Crystal & Symmetry & Case & Method & Remark & Result & experiment \\
\hline
AlVGe2 & R3m & at 5 GPa & DFT-LDA & - & average volume per atom 16.5 Å³ per atom & - \\
BiInSe2Te & - & sheet & DFT (PBEsol) & - & mean distance to the closest neighbouring atom 2.808 Å; thickness t measured between outermost atomic centres 7.113 Å; length of lattice vector a 4.084 Å; cell length b 7.129 Å; ⟨dNN⟩ (In site, 6-fold coordination) 2.912 Å & - \\
K2AgI3 & P-3m1, No. 164 & - & PET-MAD-S 1.6 (machine-learned potential) & - & average volume per atom 38.0 Å³ per atom & K2AgI3 (Pnma): volume 38.47 Å³/atom (diffraction) \\
HfTaTi2Si4 & Pmmm, No. 47 & - & DFT (PBEsol) & - & DOS near EF (about ±0.2 eV) 0.557 states/eV per atom & - \\
TaWRu2Co2 & Imm2 & - & DFT (PBEsol) & - & formation energy from the elements 0.00 eV/atom & - \\
InAlO3 & R32, No. 155 & - & PBE+D3(BJ) & doubtful & hole eff. mass (directional harmonic avg.) 1.931 m_0 & - \\
Pt2GeSi & Pmma, No. 51 & (001) plane strained biaxially by +3%, remaining dimensions unchanged & DFT (PBE) & - & DOS near EF (about ±0.2 eV) 0.217 states/eV per atom; energy relative to the unstrained structure 24.86 meV/atom; average in-plane normal stress (+ tensile, − compressive) 8.028 GPa & - \\
MoReSTe3 & P3m1, No. 156 & at p = 2 GPa & r2SCAN+D3(BJ) & - & length of lattice vector a 3.387 Å; cell length c 13.27 Å; crystallographic density Dx 8.784 g/cm^3; mean distance to the closest neighbouring atom 2.603 Å; ⟨dNN⟩ (Mo site, 3-fold coordination) 2.432 Å & - \\